DFT results

DFT (LDA) run on trigonal WMo2CrN4 (P-3m1, no. 164), (11-20) facet, 7.0 Å film (remark: doubtful) finished: work function = 4.6 eV
DFT-PBE run on corundum-type Ti2O3 (R-3c, no. 167), (0001) facet, 6.9 Å film finished: work function = 3.2 eV; vs lab value: Ti2O3 (R-3c): work function = 3.9 eV (single crystal, (10-12) face, UHV cleaved)
DFT (LDA) run on hexagonal NbSiC2 (P63mc, no. 186), (10-10) facet, 11.0 Å film finished: work function = 4.0 eV
DFT-PBEsol run on monoclinic PtCu (C2/m, no. 12), (100) facet, 14.6 Å film finished: work function = 4.9 eV
DFT-r2SCAN run on monoclinic Mn2AlAs (P21, no. 4), (100) facet, 9.4 Å film (remark: doubtful) finished: work function = 4.3 eV
DFT-PBE run on hexagonal NbSe2 (P63/mmc, no. 194), 2D form, 3 layers finished: work function = 5.6 eV; vs lab value: NbSe2 (P63/mmc): work function = 5.9 eV
DFT-PBE run on MgCdZn2O4 (Amm2), (010) surface, 12.0 Å film finished: work function = 5.5 eV
DFT-PBEsol run on CoNiGeSi (P21), (001) surface, 4.5 Å film finished: work function = 4.7 eV